HSE06 run on Al1 As1 Ni1 (#216) finished: lowest zone-center optical phonon frequency (negative if imaginary) = 206.2 cm^-1
PBEsol run on Hg2 Mg1 S4 Zn1 (#8) finished: ⟨d⟩ from the Zn site to its 4 NNs = 2.358 Å
PBEsol+DMFT run on Heusler MnNi2Sb finished: largest long-lived d-shell local moment in the paramagnetic state = 3.609 μ_B, instantaneous d-shell moment (maximum over sites) = 3.735 μ_B
B3LYP run on ordered In0.375Ga0.625Sb (#119) finished: calculated energy gap = 0.34 eV
r²SCAN run on SrHfV2O8 (C2/m), +1.5% uniaxial strain along [001], other dimensions held finished: lowest zone-center optical phonon frequency (negative if imaginary) = 36.03 cm^-1, relative permittivity ε_r (electronic contribution, averaged over directions) = 3.573, directionally averaged long-wavelength refractive index = 1.890
MACE-MPA-0 (machine-learned potential) run on Au1 Cu1 (#51) finished: mean atomic volume = 15.1 A^3/atom [measured: Au1 Cu1 (P4/mmm): volume = 14.39 Å³/atom (diffraction)]
PET-OMat-S (machine-learned potential) run on MgZn3Te4 (Amm2) finished: mean atomic volume = 32.4 A^3/atom
PBEsol run on Ca2 La1 O6 Ta1 (#12) finished: directionally averaged hole effective mass (harmonic mean) = 2.182 m_0, modulus of rigidity (Hill average) = 52.29 GPa, VRH Young's modulus = 139.3 GPa, ν (Hill average) = 0.333, isotropic aggregate V_P = 5.966 km s⁻¹
MS1 run on Ag2 Li1 Si1 (#225) finished: DOS near E_F (about ±0.2 eV) = 0.228 states/eV per atom, Fermi velocity averaged over the Fermi surface = 11.60 10⁵ m/s
r²SCAN run on Cu1 In4 Pd1 (#97) (remark: doubtful) finished: DOS near E_F (about ±0.2 eV) = 0.371 states/eV per atom
PBEsol run on Fe3Al (Fm-3m) (remark: without LO-TO splitting) finished: highest optical phonon frequency at Γ = 369 cm^-1
r²SCAN run on Mg5 S2 Se2 Te2 Zn1 (#1) finished: calculated lowest direct band-gap energy E_dir = 2.357 eV
LDA run on ReAgF6 (R-3) finished: magnetic moment per atom = 0.25 μB/atom
PBEsol run on C2 Ca1 Cd1 N4 (#166), 1/1 superlattice finished: relative permittivity ε_r (electronic contribution, averaged over directions) = 3.944, c-axis lattice thermal conductivity at room temperature = 4.642 W/(m K), directionally averaged long-wavelength refractive index = 1.986, birefringence n_∥ − n_⊥ relative to the optic axis = 0.598
HSE06 run on alpha-molybdenum ditelluride, under an applied pressure of 1 GPa finished: calculated energy gap = 1.11 eV [measured: MoTe2 (2H, P63/mmc) at ambient pressure: band gap = 1.0 eV]
SevenNet-l3i5 (machine-learned potential) run on Ba2SrCaSe4 (P2/m) finished: bulk modulus = 38 GPa
r²SCAN run on B2 Cs6 O1 S5 (#6) finished: E_form = -1.37 eV atom⁻¹
HSE06 run on Ag1 Cd1 Cs1 O2 (#12) finished: calculated lowest direct band-gap energy E_dir = 1.263 eV
HSE06 run on Ba3 Nb2 O9 Sr1 (#164) finished: mean atomic volume = 15.6 A^3/atom [measured: Ba3 Nb2 O9 Sr1 (P63/mmc): volume = 16.33 Å³/atom (diffraction)]
rMS-RPBEl run on Al1 O4 Sr2 (#139) (remark: doubtful: the average over energy may be far from the value at the Fermi level itself, and can even change the other way) finished: DOS near E_F (about ±0.2 eV) = 0.996 states/eV per atom
optB88-vdW run on Cd1 Mg1 Pd3 Si1 (#160) finished: DOS near E_F (about ±0.4 eV) = 0.279 states/eV per atom
PBEsol run on Cs2InAs (Amm2) finished: mean atomic volume = 41.9 A^3/atom
PBEsol run on Al4 Sc5 Y1 (#123) finished: bulk modulus = 70 GPa
HSE06 run on Ca1 Rh1 Si5 (#123) finished: mean atomic volume = 16.5 A^3/atom